DFT results

TaYBr₇Cl in No. 1, +1.2% biaxial strain in the (100) plane
functional: DFT-LDA
orientationally averaged effective hole mass (harmonic average): 1.016 m0
strain energy per atom: 0.952 meV per atom
mean in-plane stress σ∥ (positive = tensile): 0.434 GPa

BiSbO4 in Cmmm, +2.4% uniaxial strain along [010], other dimensions held
functional: DFT (PBE)
strain energy per atom: 4.956 meV per atom
σ (uniaxial, tension positive): 4.597 GPa

ordered WS₁.₅Se₀.₅ in No. 11
functional: DFT-LDA
remark: doubtful: it includes the strain energy of another functional's geometry
total-energy difference E − E(ordered Pmm2): -0.379 meV per atom

Ta₂O₅ in No. 65, -1.6% uniaxial strain along [001]
functional: DFT (PBE)
calculated band gap: 2.21 eV
expt.: unstrained Ta2O5 (Amm2): band gap = 4.0 eV (powder, diffuse reflectance)

W₂NbGe₃Si₃ in No. 107, +1% biaxial strain in the (100) plane
functional: r2SCAN+rVV10
electronic DOS in a window of about ±0.2 eV centered on the Fermi energy: 0.234 states/eV per atom

Au4GaPb in R3
functional: DFT (PBEsol)
atomic volume: 19.5 Å3/atom

ordered Ge₀.₇₅Si₀.₂₅ in No. 160, +2.4% biaxial strain in the (11-20) plane
functional: DFT (PBEsol)
perpendicular strain ε⊥ along the (112̄0) normal: -1.057 %

cubic perovskite PbCsF₃
functional: MACE-MPA-0 (machine-learned potential)
remark: without LO-TO splitting
ω_max(Γ): 133 1/cm

GeSSe in No. 5, C2 order
functional: PET-MAD-S 1.6 (machine-learned potential)
formation energy from the elements: -0.36 eV/atom

Hf₃CeSi₄ in No. 6, -1% uniaxial strain along [100]
functional: DFT (r2SCAN)
strain energy per atom: 1.344 meV per atom
σ (uniaxial, tension positive): -2.273 GPa

HfSiC₂ in No. 186
functional: MACE-MPA-0 (machine-learned potential)
remark: doubtful: it relaxed to a cell whose proportions differ from the given one's by over 8%
elastic stiffness coefficient c44: 45.50 GPa

wurtzite AlAs in No. 186, +3.6% biaxial strain in the (10-10) plane
functional: DFT (PBE)
remark: without LO-TO splitting
ω_max(Γ): 335 1/cm
expt.: unstrained AlAs (zinc blende, F-43m): highest zone-centre phonon = 363 cm⁻¹ (Raman)